First-principles data

formula  symmetry  functional  result  measured
WSb2O6  P21  r2SCANh  theoretical least direct gap 2.74 eV; theoretical band gap with spin-orbit coupling 2.65 eV; density 6.81 g/cm³; energy above competing phases -17 meV/atom  WSb2O6 (tungstibite, P21212): density = 6.9 g/cm³ (single crystal); WSb2O6 (P-1): band gap = 2.38 eV (nanostructure, UV-vis absorption edge of a suspension)
BN  P63mc  hybrid DFT (HSE06)  theoretical least direct gap 9.31 eV; density 3.54 g/cm³  BN (hexagonal (layered), P63/mmc): smallest direct gap = 6.42 eV (film, 300 K, photocurrent excitation spectroscopy); BN (phase not stated): density = 2.27 g/cm³ (theoretical density)
Cs2Na2PbSi11As10P2  Pm  hybrid DFT (HSE06)  theoretical least direct gap 1.60 eV  -
Ga7Se10  R32  hybrid DFT (HSE06)  theoretical least direct gap 2.59 eV; theoretical band gap with spin-orbit coupling 2.53 eV  -
ZnAl2As2Te  C2221  hybrid DFT (HSE06)  theoretical least direct gap 2.29 eV; theoretical band gap with spin-orbit coupling 2.13 eV  -
Rb8Zn8Mo12O47(O2)  P1  hybrid DFT (HSE06)  theoretical least direct gap 4.79 eV; theoretical band gap with spin-orbit coupling 4.79 eV  -
CuAl3O6  R3  r2SCAN+U  theoretical least direct gap 1.71 eV  -
HgMo2Te4  R-3m  hybrid DFT (HSE06)  theoretical least direct gap 1.48 eV  -
KInSe2  I4/mcm  hybrid DFT (HSE06)  theoretical least direct gap 2.69 eV; theoretical band gap with spin-orbit coupling 2.55 eV  KInSe2 (C2/c): optical gap = 2.71 eV (at an unstated temperature, from a Tauc plot of absorption, on a film)
Lu2OF4  Pmc21  hybrid DFT (HSE06)  theoretical least direct gap 7.36 eV  -
2H-SiC  P63mc  hybrid DFT (HSE06)  theoretical least direct gap 5.05 eV  SiC (3C, F-43m): smallest direct gap = 6.0 eV (298 K)
BaPtO3  P63/mmc  hybrid DFT (HSE06)  theoretical least direct gap 3.77 eV  -
Zn3Al4O9  P-1  hybrid DFT (HSE06)  theoretical least direct gap 5.18 eV; density 4.91 g/cm³; energy above competing phases 70 meV/atom  -
Li7TaO6  P-1  hybrid DFT (HSE06)  theoretical least direct gap 6.30 eV  -
Li2GeSe3  Cc  hybrid DFT (HSE06)  theoretical least direct gap 2.27 eV; theoretical band gap with spin-orbit coupling 2.20 eV  -
corundum-type Ga2O3  -  hybrid DFT (HSE06)  theoretical least direct gap 4.89 eV; theoretical band gap with spin-orbit coupling 4.64 eV; density 6.47 g/cm³; energy above competing phases 29 meV/atom  smallest direct gap = 5.3 eV (α (corundum)), band gap = 5.1 eV (α, corundum), density = 6.4762 g/cm³ (α (corundum type), 297 K, X-ray density)
Ba6Cm2Mo3O18  P-1  r2SCAN+U  theoretical least direct gap 1.49 eV  -
CuV3O9  C2/c  hybrid DFT (HSE06)  theoretical least direct gap 2.26 eV  -
AlSbO3  R-3  hybrid DFT (HSE06)  theoretical least direct gap 4.70 eV  -
Mg6B14O26(SO4)  F23  hybrid DFT (HSE06)  theoretical least direct gap 6.62 eV  -
Ba3Nb6Si4O26  P31m  hybrid DFT (HSE06)  theoretical least direct gap 4.35 eV; theoretical band gap with spin-orbit coupling 4.34 eV  -
PbSn2O6  P42/mnm  hybrid DFT (HSE06)  theoretical least direct gap 1.66 eV; theoretical band gap with spin-orbit coupling 1.69 eV  -
Rb13Ag2P5  P-3m1  hybrid DFT (HSE06)  theoretical least direct gap 1.63 eV; theoretical band gap with spin-orbit coupling 1.41 eV  -
Na2LiGe3SeS5  P-1  HSEsol  theoretical least direct gap 2.71 eV; theoretical band gap with spin-orbit coupling 2.65 eV; density 2.98 g/cm³; energy above competing phases 23 meV/atom  -